Simulation summary

Compound & Space group & Case & Theory & Remark & Result & expt. \\
\hline
GaIn$_3$AlN$_5$ & R3m, No. 160 & with the lattice vectors of ScIn$_3$AlN$_5$ & PBEsol & - & bulk modulus 126 GPa & - \\
Zr$_3$MoC$_4$ & I4/mmm, No. 139 & - & LDA & - & computed band gap 0.00 eV & - \\
Sn$_7$Se$_6$Te & C2/m, No. 12 & - & PBEsol & - & volume 27.0 Å³ per atom & - \\
W$_2$MoGa$_2$ & P4/mbm, No. 127 & - & r2SCAN & - & density of states within about 0.2 eV of the Fermi level 0.613 states/eV per atom & - \\
BaPuO3 & Pm-3m & - & PBEsol & doubtful & density of states within about 0.2 eV of the Fermi level 0.697 states/eV per atom; spin polarisation near the Fermi level 100 %; largest spin moment on one atom 3.472 μB & - \\
Rb2K2MgP2 & R-3m & on the lattice of Rb2K2CdP2 & M06-2X & - & computed smallest direct gap 2.805 eV & - \\
Mg$_3$VCo$_4$ & R-3m, No. 166 & - & SevenNet-0 (machine-learned potential) & - & formation energy 0.07 eV per atom & - \\
UAuSb$_2$ & P4/nmm, No. 129 & (001) biaxial strain, ε = +3% & HSE06 & - & magnetic moment 0.00 μB per atom & unstrained UAuSb2 (P4/nmm): saturation moment per atom = 0.2 μB (1.9 K, spontaneous magnetization) \\
sodium titanium disulfide & P-3m1, No. 164 & - & PET-OMat-S (machine-learned potential) & - & elastic constant C44 31.86 GPa; Poisson's ratio (Hill average) 0.232; longitudinal speed of sound in a polycrystal 5.773 km/s; transverse speed of sound in a polycrystal 3.410 km/s; elastic Debye temperature 425.1 K & - \\
Ta$_2$Te$_3$ & C2/m, No. 12 & -1% strain applied along the [010] axis & rev-vdW-DF2 & - & density of states within about 0.2 eV of the Fermi level 0.485 states/eV per atom; energy relative to the unstrained cell 0.618 meV/atom; uniaxial stress, positive in tension -0.792 GPa & - \\
RhBiSe & P2$_1$3, No. 198 & - & WC & - & computed smallest direct gap 0.749 eV & - \\
niobium digermanide & Pnma, No. 62 & - & MACE-MPA-0 (machine-learned potential) & - & formation energy -0.29 eV per atom & NbGe2 (P6222): formation enthalpy = -20.8 kcal/mol, or -0.301 eV/atom (298 K) \\